When Sc5AlN6 [Pmmm] is calculated with TPSSh, the theoretical band gap is 0.79 eV.
We ran revM06 on ordered Ga0.25Al0.75As0.25Sb0.75 [P3m1] (uniaxially strained by -1.2% along [0001]) and found that its theoretical band gap is 1.63 eV.
When Ti2W [I4/mmm] (-3% biaxial strain in the (001) plane) is calculated with r2SCAN meta-GGA, the theoretical band gap is 0.00 eV.
We ran WC on ZnMoN2 (zinc molybdenum nitride) [P6_3/mmc] and found that its theoretical band gap is 0.24 eV.
We ran HSE06 hybrid DFT on intermetallic NiAuAgIn [I-4m2] and found that its theoretical band gap is 0.00 eV.
When SnHgAg2S2Se2 [Fmm2] (biaxial ε∥ = -1.2%, (001) plane) is calculated with PBEsol0, the theoretical band gap is 1.12 eV.
We ran MN15-L on NaBa2AgBr6 (sodium barium silver bromide) [R3] (P = 0.5 GPa) and found that its theoretical band gap is 3.29 eV.
When YInO3 (yttrium indium oxide) [Pnma] (biaxial ε∥ = -1.6%, (010) plane) is calculated with optB88-vdW, the theoretical band gap is 2.92 eV. Experimentally, unstrained YInO3 (P63cm) has a band gap of 3.8 eV (powder, diffuse reflectance edge).
When intermetallic Ca3Ag2Zn [P2/m] is calculated with HSE12, the theoretical band gap is 0.00 eV.
When Nb [Im-3m] (biaxial ε∥ = +1%, (001) plane) is calculated with MS2, the theoretical band gap is 0.00 eV. When unstrained Nb (Im-3m) is measured, the band gap is 0 eV (a metal, no gap).
We ran r2SCAN meta-GGA on KNaS (potassium sodium sulfide) [Pnma] (keeping the KCuS lattice) and found that its theoretical band gap is 2.22 eV.
We ran HSE06 hybrid DFT on SnPbSSe [Cm] and found that its theoretical band gap is 1.33 eV.
We ran DFT-LDA on intermetallic BaAu2Ni [R-3m] and found that its theoretical band gap is 0.00 eV.
We ran HSE06 hybrid DFT on NbVCu2Ge4 (niobium vanadium copper germanide) [P4mm] and found that its theoretical band gap is 0.00 eV.
We ran HSE06 hybrid DFT on intermetallic RuRh4Ga5 [P4/mmm] and found that its theoretical band gap is 0.00 eV.
We ran HSE06 hybrid DFT on SnGe [Cmc21] and found that its theoretical band gap is 0.00 eV.
When intermetallic Li3Tl [Fm-3m] (biaxially strained by +1% in the (111) plane, cell otherwise fixed) is calculated with HSE06 hybrid DFT, the theoretical band gap is 0.00 eV.
We ran r2SCAN meta-GGA on Nb3Ge5As [C2] and found that its theoretical band gap is 0.00 eV.
We ran DFT-LDA on HfCu4Al3 [P4/mmm] and found that its theoretical band gap is 0.00 eV.
We ran DD-r²SCANH on YGaF6 (yttrium gallium fluoride) [Fm-3m] (biaxial ε∥ = +2%, (001) plane) and found that its theoretical band gap is 12.83 eV.
When TiSn3C4 (titanium tin carbide) [R3m] is calculated with HSE06 hybrid DFT, the theoretical band gap is 1.66 eV.
We ran HSE06 hybrid DFT on HgAlSbTe [R3m] and found that its theoretical band gap is 0.88 eV.
We ran HSE06 hybrid DFT on B3N2As [I-4m2] (uniaxially strained by -2.4% along [001]) and found that its theoretical band gap is 1.86 eV.
We ran DFT (PBEsol) on In3Ga2Al2Sb7 (indium gallium aluminum antimonide) [I-4m2] (remark: doubtful: the gap is so narrow that the bands may be crossed or inverted) and found that its theoretical band gap is 0.09 eV.
We ran PBEsol0 on Mg2Pb3S5 [R-3m] (+2% uniaxial strain along [1-100]) and found that its theoretical band gap is 1.22 eV.
When MnTiF6 (manganese titanium fluoride) [Fm-3m] (uniaxially strained by +1% along [111]) is calculated with HSE06 hybrid DFT, the theoretical band gap is 3.99 eV.
When RbLiZnO2 (rubidium lithium zinc oxide) [I-4m2] is calculated with r2SCAN meta-GGA, the theoretical band gap is 2.86 eV.
When intermetallic Ti2Ru4RhAl3 [P4mm] is calculated with HSE06 hybrid DFT, the theoretical band gap is 0.00 eV.
We ran HSEsol on TiSiC2 [R3m] (P = 12 GPa) and found that its theoretical band gap is 2.07 eV.
When WAlS4 (tungsten aluminum sulfide) [Cmmm] (shear strain of +5.4% between the [100] and [001] directions) is calculated with HSE06 hybrid DFT, the theoretical band gap is 0.00 eV.
We ran HISS on Al2B2P3As [P3m1] (shear strain of +4.5% between the [0001] and [11-20] directions) and found that its theoretical band gap is 0.96 eV.
We ran r2SCAN meta-GGA on TaNi [P21/m] and found that its theoretical band gap is 0.00 eV.